{"compound": "silica", "space_group": "P2_1, no. 4", "system": "Pd_Si defect (site 2 of 2), 1/16 substitution", "method": "HSE", "computed widest gap near the Fermi level [eV]": 2.335, "computed gap between filled and empty levels [eV]": 1.948, "net spin moment of the cell [μB]": 2, "largest spin moment on one atom [μB]": 0.826, "observed": "undoped SiO2 (amorphous, fused silica): band gap = 8.9 eV"}
{"compound": "CsAgSe4", "space_group": "P2_12_12_1, no. 19", "method": "PBEsol+D3(BJ)", "computed widest gap near the Fermi level [eV]": 1.235, "computed gap between filled and empty levels [eV]": 1.235, "observed": "band gap = 1.63 eV (optical diffuse reflectance)"}
{"compound": "BaAg2SnSe3Te", "space_group": "P1, no. 1", "method": "HSE", "remark": "doubtful", "computed widest gap near the Fermi level [eV]": 0.565}
{"compound": "zinc silicate-II", "system": "Mg_Zn defect, 1/8 substitution", "method": "HSE", "computed widest gap near the Fermi level [eV]": 4.796, "computed gap between filled and empty levels [eV]": 4.796, "observed": "undoped Zn2SiO4 (willemite, R-3): band gap = 5.4 eV"}